Calculated properties

At the HSE06 level, neutral interstitial gallium in GaAl2P2As (space group #8) (36-atom supercell) shows a computed widest gap near the Fermi level of 1.556 eV and a computed gap between filled and empty levels of 0.000 eV. At the TASK level, calcium incorporated on the lithium sublattice in ferroelectric LiTaO3 (space group #161) (1 out of 8) shows a computed widest gap near the Fermi level of 4.474 eV and a computed gap between filled and empty levels of 0.000 eV. In the lab, undoped LiTaO3 (R3c) shows a band gap of 4.7 eV. At the r²SCAN+rVV10 level, the neutral manganese vacancy in Mn2GeI6 (space group #162) (27-atom supercell) (remark: not the ground state) shows a computed widest gap near the Fermi level of 2.043 eV and a computed gap between filled and empty levels of 0.000 eV. At the HSEsol level, arsenic incorporated on the phosphorus sublattice in P2S3 (space group #31) (1 out of 16) shows a computed widest gap near the Fermi level of 3.208 eV and a computed gap between filled and empty levels of 3.208 eV. According to r²SCAN+rVV10, the neutral oxygen vacancy (site 2 of 2) in LiFeTi2O6 (space group #146) (40-atom supercell) (remark: not the ground state) has a computed widest gap near the Fermi level of 0.972 eV and a computed gap between filled and empty levels of 0.000 eV. At the PBEsol+D3(BJ) level, K substituting for Bi in rhombohedral Bi2Se3 (space group R-3m) (1 in 14) shows a computed widest gap near the Fermi level of 0.520 eV and a computed gap between filled and empty levels of 0.028 eV. Experiment gives undoped Bi2Se3 (quintuple-layer structure, R-3m) a band gap of 0.3 eV (ARPES). According to GAM, a neutral copper interstitial defect in K2AlH5 (space group #123) (32-atom supercell) has a computed widest gap near the Fermi level of 1.020 eV and a computed gap between filled and empty levels of 0.000 eV. According to HSE06, indium incorporated on the silicon sublattice in Ge5Si (space group #157) (1 out of 6) has a computed widest gap near the Fermi level of 0.346 eV and a computed gap between filled and empty levels of 0.000 eV. According to MS1, the neutral gallium vacancy (site 3 of 3) in InGa3P3As (space group #6) (32-atom supercell) has a computed widest gap near the Fermi level of 1.252 eV and a computed gap between filled and empty levels of 0.000 eV. According to r²SCAN+D3(BJ)-ATM, Mg6S5Se (space group #12) has a computed widest gap near the Fermi level of 3.236 eV and a computed gap between filled and empty levels of 3.236 eV. According to HISS, Ba3Tb2O5Cl2 (space group I4/mmm) (remark: doubtful) has a computed widest gap near the Fermi level of 4.791 eV. At the HSE06 level, α-K3NiO2 shows a computed widest gap near the Fermi level of 2.630 eV, a computed gap between filled and empty levels of 2.630 eV and a largest spin moment on one atom of 0.942 μB. At the HSE06 level, Ga3Al5Sb8 (space group #160) shows a computed widest gap near the Fermi level of 1.252 eV and a computed gap between filled and empty levels of 1.252 eV. According to HSE06, Sn substituting for Zn in rock-salt ZnO (space group Fm-3m) (1 in 27) has a computed widest gap near the Fermi level of 1.741 eV and a computed gap between filled and empty levels of 1.035 eV. When undoped ZnO (hexagonal) is measured, the band gap is 3.3 eV (298 K, direct, approximate). At the HSE06 level, scandium incorporated on the lead sublattice in pyrite-type PbO2 (1 out of 8) shows a computed widest gap near the Fermi level of 0.283 eV, a computed gap between filled and empty levels of 0.000 eV, a net spin moment of the cell of 1 μB and a largest spin moment on one atom of 0.145 μB. Experimentally, undoped PbO2 (β, P42/mnm) has an optical gap of 1.7 eV. According to LDA, TaTe2H (space group #160) has a computed widest gap near the Fermi level of 1.200 eV and a computed gap between filled and empty levels of 1.200 eV. According to r²SCAN, platinum incorporated on the silicon sublattice (6-fold site) in benitoite-type BaSi4O9 (1 out of 8) has a computed widest gap near the Fermi level of 3.485 eV and a computed gap between filled and empty levels of 3.485 eV. At the HSE06 level, the neutral tin vacancy (site 1 of 4) in Sn4Ge2STe5 (space group #156) (36-atom supercell) shows a computed widest gap near the Fermi level of 0.600 eV and a computed gap between filled and empty levels of 0.000 eV. At the HSE06 level, fluorine incorporated on the oxygen sublattice (site 2 of 4) in Cd2SnSi2O8 (space group #12) (1 out of 16) shows a computed widest gap near the Fermi level of 1.822 eV and a computed gap between filled and empty levels of 0.000 eV. At the HSE06 level, potassium incorporated on the rubidium sublattice in CsRbAuP (space group #11) (1 out of 8) shows a computed widest gap near the Fermi level of 1.397 eV and a computed gap between filled and empty levels of 1.397 eV. At the r²SCANh level, Ba2WO3F4 (space group #9) shows a computed widest gap near the Fermi level of 5.136 eV and a computed gap between filled and empty levels of 5.136 eV. According to HSE06, antimony incorporated on the selenium sublattice in Sr5Se4Te (space group #87) (1 out of 16) has a computed widest gap near the Fermi level of 1.315 eV, a computed gap between filled and empty levels of 0.878 eV, a net spin moment of the cell of 1 μB and a largest spin moment on one atom of 0.530 μB. According to r²SCAN+D3(BJ)-ATM, Ga16BiSe15 (space group #156) (remark: doubtful) has a computed widest gap near the Fermi level of 0.967 eV. According to GAM, neutral antisite cadmium on the zinc sublattice (site 1 of 3) in Cd2Zn3S3Se2 (space group #8) (30-atom supercell) has a computed widest gap near the Fermi level of 1.031 eV and a computed gap between filled and empty levels of 1.031 eV.